DFT results

## MnAu5 [P-62m], pressurized to 3 GPa
r2SCAN results
cell volume per atom: 17 Å^3/atom

## D03 Fe3Si, -3.6% uniaxial deformation along [110]
MACE-MPA-0 (machine-learned potential) results
cell volume per atom: 11 Å^3/atom
experiment: unstrained Fe3Si (Fm-3m): volume = 11.24 Å³/atom (diffraction)